Calculated properties

| crystal | symmetry | system | functional | remark | result | experiment |
|---|---|---|---|---|---|---|
| kesterite Cu$_{2}$ZnSnSe$_{4}$ | - | -1% biaxial strain in the (001) plane | GGA-PBE | - | volume 23.8 Å³ per atom | unstrained Cu2ZnSnSe4 (I-42m): volume = 22.93 Å³/atom (diffraction) |
| Hf2Zr3Se10 | R-3m | - | MACE-MPA-0 (machine-learned potential) | without LO-TO splitting | top optical phonon 225 cm⁻¹ | - |
| Mg4SSeTe2 | P3m1 | - | r²SCAN | - | mean electron mass 0.24 electron masses | - |
| CdHgS$_{2}$ | No. 123 | on the lattice of MgHgS2 | PET-MAD-S 1.6 (machine-learned potential) | - | lowest optical phonon at the zone centre (negative if imaginary) 55.12 cm⁻¹ | - |
| CdScGaC$_{2}$ | No. 115 | on the lattice of MgScGaC2 | SevenNet-0 (machine-learned potential) | - | lowest optical phonon at the zone centre (negative if imaginary) 94.48 cm⁻¹ | - |
| Sb2Se2Te | - | sheet, +0.75% biaxial strain in its plane | HSE06+D3(BJ) | doubtful: the step to a band edge, which was taken from another method's bands, may not hold here | ionization potential 5.81 eV | - |
| rhombohedral GeBiSbTe₄ | R3̄m | - | rVV10 | - | energy of formation -0.15 eV per atom | - |
| AuCuFe$_{2}$Sb$_{2}$ | No. 115 | - | GGA-PBE | - | density 9.969 g/cm³; mean distance to the nearest neighbour 2.681 Å; lattice constant a 3.706 Å; lattice constant c 7.466 Å; mean distance from the Sb site to its 5 nearest neighbours 2.743 Å | - |
| GeSn2N4 | P21/m | - | PET-OMat-S (machine-learned potential) | - | volume 15.6 Å³ per atom | - |
| Cs$_{2}$Tl$_{2}$I$_{3}$Cl$_{3}$ | No. 160 | +1% biaxial strain in the (0001) plane, other dimensions held | GGA-PBEsol | doubtful | mean electron mass 0.26 electron masses | - |
| TaNbP$_{2}$ | No. 187 | +2.25% biaxial strain in the (0001) plane | PBEsol+SOC | - | mean Fermi velocity 3.253 10⁵ m/s | - |
| Cd8Se7Te | C2/m | - | PET-OMAD-S (machine-learned potential) | without LO-TO splitting | top optical phonon 158 cm⁻¹ | - |
| Bi$_{2}$Sc$_{2}$Se$_{3}$Te$_{3}$ | No. 8 | - | PBE+D3(BJ) | - | mean distance from the Sc site to its first shell of neighbours 2.846 Å | - |
| WMoTe4 | P-6m2 | -1.5% biaxial strain in the (0001) plane | optB88-vdW | - | hole mass (harmonic mean over directions) 0.604 m_e | - |
| TaWS$_{2}$Se$_{2}$ | No. 156 | - | PBE+D3(BJ) | - | volume 19.3 Å³ per atom | - |
| Ta3NbSe10 | Pm | - | MACE-MPA-0 (machine-learned potential) | - | energy of formation -0.43 eV per atom | - |
| pre-perovskite PbTiO$_{3}$ | No. 87 | - | GGA-PBEsol | - | lattice constant a 12.38 Å; lattice constant c 3.777 Å; density 6.954 g/cm³; mean distance to the nearest neighbour 1.916 Å; shortest distance from Ti to its first shell of neighbours 1.773 Å; longest distance from Ti to its first shell of neighbours 1.951 Å | a = 12.385, c = 3.82 Å (293 K, synchrotron powder diffraction); PbTiO3 (P4mm): density = 7.96 g/cm³ |
| Mg2CaHgO4 | R3m | at 20 GPa | PBE+D3(BJ) | - | lattice constant a 3.060 Å; lattice constant c 30.86 Å; density 7.032 g/cm³; mean distance to the nearest neighbour 2.143 Å; shortest distance from O to its first shell of neighbours 2.047 Å; longest distance from O to its first shell of neighbours 2.352 Å | - |
| Sn2BiNbO6 | - | sheet, +0.8% biaxial strain in its plane | HSE | - | computed band gap 3.74 eV | - |
| AlIn$_{3}$PAs$_{3}$ | No. 6 | at 6 GPa | MACE-MPA-0 (machine-learned potential) | - | volume 25.0 Å³ per atom | - |
| Ti$_{3}$Ta$_{5}$C$_{4}$ | No. 156 | -1.5% uniaxial strain along [0001], other dimensions held | GGA-PBEsol | doubtful: the average over energy may be far from the value at the Fermi level itself, and can even change the other way | density of states within about 0.4 eV of the Fermi level 0.612 states/eV per atom | - |
| AgBiO$_{2}$ | No. 12 | - | GGA-PBEsol | - | volume 18.0 Å³ per atom | - |
| PdAuAgSn | R-3m | - | GGA-PBE | - | density 11.94 g/cm³; mean distance to the nearest neighbour 2.864 Å; lattice constant a 4.702 Å; lattice constant c 23.10 Å; mean distance from the Sn site to its 8 nearest neighbours 2.882 Å | - |
| In$_{2}$GaAlN$_{4}$ | No. 4 | +1.5% shear strain between [100] and [010] | PET-MAD-S 1.6 (machine-learned potential) | - | lowest optical phonon at the zone centre (negative if imaginary) 104.1 cm⁻¹ | - |
| NbP | P-6m2 | - | GGA-PBE | - | volume 16.0 Å³ per atom | - |
| costibite CoSbS | No. 31 | at 2.5 GPa | GGA-PBEsol | - | longest distance from S to its first shell of neighbours 2.535 Å; change in volume -1.792 % | - |
| In4SeS3 | Pm | - | PET-OMAD-S+D3(BJ) (machine-learned potential) | without LO-TO splitting | top optical phonon 304 cm⁻¹ | - |
| Sr$_{2}$OCl$_{2}$ | No. 65 | - | GGA-PBE | - | mean electron mass 0.52 electron masses | - |
| Nb$_{3}$TaCN$_{2}$ | No. 107 | at 6 GPa | MACE-MPA-0 (machine-learned potential) | - | volume 11.9 Å³ per atom | - |
| GeSb2Te4 | - | sheet | LDA | doubtful | ionization potential 4.82 eV | - |
| Co$_{4}$HfZrSi$_{4}$ | No. 12 | -2.4% biaxial strain in the (001) plane | GGA-PBE | - | density of states within about 0.2 eV of the Fermi level 0.557 states/eV per atom; energy relative to the unstrained cell 17.91 meV/atom; mean in-plane stress, positive in tension -9.189 GPa | - |
| alpha-Fe | - | - | rSCAN | - | net moment 2.62 μB per atom | saturation moment per atom = 2.22 μB (bulk) |